First-principles data

Within DFT (r2SCAN), TiW7Si13N28 in R3 is found to have a B$_{0}$ of 106 GPa.

Cd$_{2}$I$_{2}$BrCl in No. 36 was studied in hybrid DFT (HSE06), where its formation energy from the elements equals -0.91 eV per atom.

Within DFT (r2SCAN), Sc$_{5}$Pt$_{2}$Cu$_{3}$Sn$_{3}$Sb$_{2}$ in No. 5 is found to have a formation energy from the elements of -0.88 eV per atom.

Within DFT (r2SCAN), Ni5Cu8Te2 in Amm2 is found to have a formation energy from the elements of -0.02 eV per atom.

A neutral missing oxygen atom (VO) in La$_{2}$MgZrO$_{6}$ in No. 14 was studied in DFT (r2SCAN), where its total magnetic moment change ΔM upon vacancy formation equals 0.00 μB.

In the lab, CaTe (NaCl type, Fm-3m) shows a formation enthalpy of -65 kcal/mol, or -1.41 eV/atom (298 K). CaTe in No. 194 was studied in r²SCAN+rVV10, where its formation energy from the elements equals -1.88 eV per atom.

Mn$_{2}$In$_{2}$Ti$_{4}$N$_{5}$ in No. 164 was studied in DFT (r2SCAN), where its maximum local magnetic moment equals 3.43 μB, its μ_0M_s equals 0.00 T, its unsigned degree of spin polarisation at E$_{F}$ equals 0.00 % and its lowest energy among non-FM spin configurations, referenced to FM equals -94 meV per magnetic atom.

Within DFT (r2SCAN), the (211) surface of Nb$_{3}$Ag in No. 223 is found to have an E$_{surf}$ of 2.08 J m⁻².

Within revTPSS, Y$_{3}$PdCu in No. 146 is found to have a cell volume per atom of 23.8 A^3/atom.

Lu$_{2}$Sc$_{2}$C$_{3}$ in No. 199 was studied in hybrid DFT (HSE06), where its computed band gap equals 1.09 eV.

Within DFT (r2SCAN), Mg$_{11}$Zn$_{4}$VS$_{16}$ in No. 139 is found to have a mass density of 3.30 g cm⁻³, a formation energy ΔE$_{cp}$ relative to the most competing phases of 92 meV/atom, a cohesive energy (E$_{coh}$) of 3.78 eV per atom and a DOS at E$_{F}$ of 0.08 per eV per atom.

Experimentally, MnO2 (P42/mnm) has a band gap of 0.26 eV (powder). Within r²SCAN+rVV10, beta-MnO2 in P42/mnm is found to have a computed E$_{g}$^dir of 1.06 eV.

Within DFT (r2SCAN), YAgS2 in Pnma is found to have an elastic shear modulus of 25 GPa and a tensile modulus of 67 GPa.

A helium interstitial ($\mathrm{He_{i}}$) in Hf$_{9}$Mo$_{4}$P in No. 194 was studied in DFT (r2SCAN) (remark: in a cell of 28 atoms), where its binding energy of a single interstitial He atom equals -2.53 eV and its relaxation volume of one He interstitial equals 5.2 Å^3.

Within DFT (r2SCAN), ThCu$_{4}$Zn in No. 186 is found to have a mass density of 9.89 g cm⁻³, a cohesive energy (E$_{coh}$) of 4.00 eV per atom and a DOS at E$_{F}$ of 0.111 per eV per atom.

Sc$_{2}$Al$_{2}$C$_{3}$ in No. 166 (spin polarisation off) was studied in DFT (r2SCAN), where its mass density equals 3.54 g cm⁻³ and its cohesive energy (E$_{coh}$) equals 6.04 eV per atom.